Simulation summary

1. K$_{4}$NiS$_{8}$Sb$_{2}$ (P$\bar{1}$, triclinic): DFT-PBEsol lowest ω$_{opt}$(Γ) (< 0 if imaginary) 35.94 cm^-1
2. AlO$_{3}$PSr$_{3}$ (P6$_{3}$/mmc, hexagonal): DFT (r2SCAN) electron effective mass m* 0.24 m₀
3. Al$_{2}$CuNaSe$_{4}$ (I$\bar{4}$, tetragonal): DFT-PBEsol cell volume per atom 23.6 Å³/atom
4. Na4Sn2Se3STe2 (P1): DFT (r2SCAN) calculated E$_{gap}$ 2.00 eV
5. Al3As2Sb (P3m1): DFT (r2SCAN) unit cell dimension a 4.132 Å, unit cell dimension c 10.15 Å, density 3.902 g/cm³, avg. NN distance r$_{NN}$ 2.492 Å
6. O$_{2}$Te (C2, monoclinic): DFT-PBEsol (remark: doubtful: it relaxed to a cell whose proportions differ from the given one's by over 8%; without LO-TO splitting) top zone-centre optical mode 716 cm^-1 [experiment: O2Te (P43212): highest zone-centre phonon 786 cm⁻¹ (single crystal, 85 K, Raman scattering)]
7. Cu$_{2}$K$_{2}$S$_{4}$Th (C2/m, monoclinic): hybrid DFT (HSE06) unit cell dimension a 14.57 Å, lattice parameter b 4.040 Å, unit cell dimension c 7.627 Å, density 4.451 g/cm³, avg. NN distance r$_{NN}$ 2.613 Å, angle β between the conventional lattice vectors a and c 110.0 deg [experiment: a = 14.522, b = 4.026, c = 7.566 Å (on the paper's own axes)]
8. K2PtSe2 (Cmc21), on the lattice of K2PtS2: DFT (r2SCAN) static relative permittivity 7.6
9. YCuMnGe2 (I-4m2, #119): hybrid DFT (HSE06) magnetic moment per atom 0.80 μ_B/atom
10. AlCoPtTi (F$\bar{4}$3m, cubic): hybrid DFT (HSE06) (remark: not the ground state; without LO-TO splitting) top zone-centre optical mode 306 cm^-1
11. ordered Ga$_{0.5}$Al$_{0.5}$N (P4/mmm, tetragonal), +3% uniaxial strain along [100]: DFT-PBEsol energy relative to the unstrained structure 10.46 meV/atom, uniaxial stress σ (positive in tension) 12.27 GPa
12. LaCoNiB2 (I-4m2): DFT-PBEsol cell volume per atom 12.8 Å³/atom
13. Sc2Zn (Cmcm): DFT-PBEsol Debye temperature derived from elastic moduli 357.1 K
14. WV3N4 (Cmm2): OFR2 near-Fermi-level density of states (DOS, window half-width ≈ 0.2 eV) 0.336 states/eV per atom
15. LaLiSTe (P3m1, trigonal): LDA+SOC formation energy -1.65 eV per atom
16. AcLi$_{2}$NaP$_{2}$ (P$\bar{3}$m1, trigonal): DFT (r2SCAN) cell volume per atom 20.3 Å³/atom